AgGaTe2 in #122, cadmium-for-gallium substitution (Cd_Ga), 1 in 8 by PBE => calculated maximum bandgap in the neighbourhood of the Fermi energy 0.329 eV, calculated energy gap between occupied and unoccupied states 0.000 eV [measured: undoped AgGaTe2 (I-42d): band gap = 1.32 eV]
AuCuSn2 in #164, (10-10) face, 3.7 Å film by PET-OMAD-S (machine-learned potential) => surface formation energy 0.66 J m⁻²
ordered Ge0.75Sn0.25 in #8 by LDA => lattice constant a 7.163 Å, b lattice parameter 4.136 Å, unit cell dimension c 7.171 Å, crystal density 5.582 g/cm³, average nearest-neighbor distance ⟨dNN⟩ 2.485 Å, average distance from Sn to its 4 nearest neighbors 2.585 Å
B20 RuGe by MACE-MPA-0 (machine-learned potential) => V/N 14.6 Å³ per atom
MgZnIn4O8 in #216 by PBEsol => elastic tensor component C44 71.51 GPa, Poisson's ratio (Hill) 0.321
ε-InSe, 2D sheet, 1 layer by PBE+D3(BJ) => average electron effective mass 0.18 m_e
BaSrZrTiO6 in #82 by r2SCAN => G_VRH 98.58 GPa, aggregate Young's modulus Y (VRH) 247.7 GPa, frequency of the highest optical mode at Γ in the computed cell 805.7 1/cm, Poisson's ratio (Hill) 0.256, polycrystalline P-wave velocity 7.256 km/s, speed of sound (shear waves, polycrystal) 4.154 km/s
ordered MgSe0.25Te0.75 in #156, (11-20) face, 4.5 Å film by PBE => electron affinity (EA) 3.08 eV
Cs2Mg2Br3I3 in #6 by MACE-MPA-0 (machine-learned potential) => ΔHf -1.62 eV/atom
Pb2P2S7 in #5, (001) face, 14.6 Å film by PW91 => IP 5.78 eV
Bi2Sb2Se3Te2S in #8 by SevenNet-l3i5+D3(BJ) (machine-learned potential) => G_VRH 15.83 GPa, aggregate Young's modulus Y (VRH) 41.76 GPa, frequency of the highest optical mode at Γ in the computed cell 224.3 1/cm, E_mix (ref. Bi2Sb2Se3Te3 and Bi2Sb2Se3S3, both Cm) 10.81 meV/atom
Ge3SSeTe in #8, (010) face, 7.9 Å film by SCAN => IP 4.99 eV
PtSSe in #11, 2D sheet, 3 layers by LDA => electron affinity (EA) 4.98 eV
TaSeTe in #160, 2D sheet, 2 layers by PBE+D3(BJ) (remark: doubtful) => electron work function 5.14 eV
NaTl-type LiAl by optB88-vdW => N(E) within ~0.4 eV of EF 0.155 states/eV per atom
cubic NbC, chlorine-for-carbon substitution (Cl_C), 25% Cl by PBEsol => N(E) within ~0.4 eV of EF 0.385 states/eV per atom